Calculated properties

r²SCAN gives WTiC₂ [No. 194] a volume of 10.1 Å³ per atom.
r²SCAN gives MoRuPdO₆ [No. 7] a volume of 11.4 Å³ per atom.
r²SCAN predicts that NiK₂As₂ [No. 63] has a volume of 26.3 Å³ per atom. Measurements on it find a volume of 26.32 Å³/atom (diffraction).
r²SCAN predicts that Mo5N4 [Cmmm] has a volume of 11.7 Å³ per atom.
r2SCAN+rVV10 gives AuYF₆ [No. 128] a volume of 14.2 Å³ per atom.
r²SCAN predicts that AgPtC [No. 164] has a volume of 12.8 Å³ per atom.
r2SCAN+rVV10 gives In5BiSe [P6/mmm] a volume of 27.8 Å³ per atom.
r2SCAN+rVV10 gives WIrSe₅ [No. 14] a volume of 22.4 Å³ per atom.